Measurements on undoped Li2Ti6O13 (C2/m) find a band gap of 3.52 eV (powder). We ran r2SCAN+D3(BJ)-ATM on a substitutional Sn impurity at the Ti site (site 2 of 3) in Li2Ti6O13 (lithium hexatitanate) (No. 12) (substitution level 1/12) and found that its calculated widest gap near the Fermi level is 3.306 eV and its calculated gap between filled and empty levels is 3.306 eV.

As measured, undoped SrSnO3 (Pnma) has a band gap of 4.16 eV. When Bi substituting for Sn in SrSnO3 (Cmcm) (1 in 6) is calculated with HSE06, the calculated widest gap near the Fermi level is 1.255 eV, the calculated gap between filled and empty levels is 0.454 eV, the net spin moment of the cell is 1 μB and the largest spin moment on one atom is 0.155 μB.

When a substitutional Ti impurity at the Hf site (next to 2 S and 4 Se) in a sheet of Hf2S7Se3Zr3 (substitution level 1/4) is calculated with HSE06, the calculated widest gap near the Fermi level is 1.419 eV and the calculated gap between filled and empty levels is 1.419 eV.

When a neutral vacancy on the Te sublattice (site 2 of 2) in S2SeTe2Zn5 (No. 160) (40 atoms/cell) is calculated with DD-r2SCANH, the calculated widest gap near the Fermi level is 1.692 eV and the calculated gap between filled and empty levels is 1.692 eV.